C10H24N2NiO6 (C2): calculated and measured properties

Volume: calculated: r²SCAN+rVV10 8.51 Å³/atom | lab: 8.98 Å³/atom (293 K, diffraction)